DFT results

When HfS2 in R-3m is calculated with optB88-vdW, the volume is 22.7 Å³/atom. Experimentally, unstrained TaB2 (P6/mmm) has a volume of 8.90 Å³/atom (diffraction). We ran SCAN on AlB2-type TaB2 in P6/mmm (+1.2% biaxial strain in the (10-10) plane) and found that its volume is 9.2 Å³/atom. In the lab, unstrained BN (F-43m) shows a volume of 5.91 Å³/atom (diffraction). When r-BN in R3m (ε_biax = +2% in the (0001) plane) is calculated with rev-vdW-DF2, the volume is 9.2 Å³/atom. When CoB (Pnma) is measured, the volume is 7.86 Å³/atom (diffraction). We ran HISS on CoB in P63/mmc and found that its volume is 7.7 Å³/atom. We ran GGA-PBEsol on WRu2Ni in I4/mmm and found that its volume is 13.3 Å³/atom. When BaPd2Ag4 in I4/mmm is calculated with r2SCAN+SOC, the volume is 20.0 Å³/atom. We ran r²SCAN on Ba8P4SO in C2/m and found that its volume is 35.0 Å³/atom. Measurements on Li3P (P63/mmc) at ambient pressure find a volume of 14.63 Å³/atom (167 K, diffraction). When hexagonal Li3P (at p = 12 GPa) is calculated with r²SCAN, the volume is 11.9 Å³/atom.